Simulation summary

* orthorhombic perovskite lanthanum scandate: PW91 computed lowest direct band-gap energy E_dir 3.992 eV [measured: band gap = 6.0 eV (onset of optical conductivity)]